compound & space group & system & functional & result & experiment \\
\hline
selenium (Se) & C2/c & - & rev-vdW-DF2 & average volume per atom 27.9 Å³ per atom & Se (P21/c): volume 28.47 Å³/atom (173 K, diffraction) \\
Ni$_2$PdCo$_2$ & I4/mmm & (110) slab, 5.4-Å-thick slab & DFT (PBEsol) & magnetic moment per atom 1.12 μB/atom & - \\
rutile MoO2 & P42/mnm & (110) surface, 3.5 Å film & r2SCAN meta-GGA & calculated electronic band gap 0.00 eV & - \\
NiCuSrP$_2$ & I-4m2 & - & DFT (PBEsol) & density of states within about 0.2 eV of the Fermi energy 0.296 states/eV per atom; arithmetic mean of the Voigt and Reuss shear moduli 73.41 GPa; isotropic Young's modulus in the Voigt–Reuss–Hill (VRH) scheme 179.1 GPa; C11 210.4 GPa; C12 54.27 GPa; C13 66.38 GPa & - \\